Compound, Symmetry, Method, Result, observed
Sb2O5 (antimonic oxide), "C222_1, orthorhombic", HSE06, average volume per atom 12.8 Å³/atom, Sb2O5 (C2/c): volume = 11.37 Å³/atom (diffraction)
(211)-oriented C15 ScAl2 surface, "Fd-3m, cubic", r²SCAN, γ_surf 1.50 J/m², -
CsAgI2, "Cmcm, orthorhombic", HSE06, theoretical smallest valence-to-conduction band separation at the same k-point 3.64 eV; bandgap calculated with spin–orbit coupling (SOC) 3.17 eV, -
Tl4CaTe3, "I4/mcm, tetragonal", r²SCAN+rVV10, crystallographic density Dx 8.10 g/cm3; energy relative to competing phases 13 meV atom⁻¹; cohesive energy 3.12 eV per atom, -
CuAu-ordered Ga0.5Al0.5As, "P-4m2, tetragonal", HSE06, theoretical smallest valence-to-conduction band separation at the same k-point 1.92 eV, -
(100)-oriented Sc2Ti3Ge4 surface, "Pnma, orthorhombic", r²SCAN, WF 3.68 eV, -
(130)-oriented YIrZn surface, "Cmcm, orthorhombic", r²SCAN, γ_surf 1.26 J/m², -
GaS (gallium monosulfide), "C2/m, monoclinic", r²SCAN, K0 21 GPa, GaS (P63/mmc): bulk modulus = 37 GPa
Ti3C, "P-3m1, trigonal", PBEsol, crystallographic density Dx 4.65 g/cm3; energy relative to competing phases 52 meV atom⁻¹; electronic DOS g(EF) 0.61 per eV per atom, -
(010)-oriented ordered Mg0.5Cd0.5As2 surface, "F222, orthorhombic", r²SCAN, γ_surf 0.59 J/m², -
WIr8Tl, Cmcm, r²SCAN, crystallographic density Dx 19.99 g/cm3; energy relative to competing phases 69 meV atom⁻¹; cohesive energy 6.79 eV per atom; electronic DOS g(EF) 0.69 per eV per atom, -
SrLa12Sn2TcO24, P-1, r²SCAN, average volume per atom 17.2 Å³/atom, -
CaSb2Te4, R-3m, r²SCAN+rVV10, formation energy from the elements -0.60 eV per atom, -
KCa7YCu7F32, "P2, monoclinic", r²SCAN+U, K0 70 GPa, -
Al8Sn5N8, "P3m1, trigonal", r²SCAN, magnetic moment per atom 0.00 μB/atom, -
PtTl, "P6_3/mmc, hexagonal", r²SCAN, crystallographic density Dx 15.24 g/cm3; energy relative to competing phases -43 meV atom⁻¹; cohesive energy 4.07 eV per atom; electronic DOS g(EF) 0.30 per eV per atom, -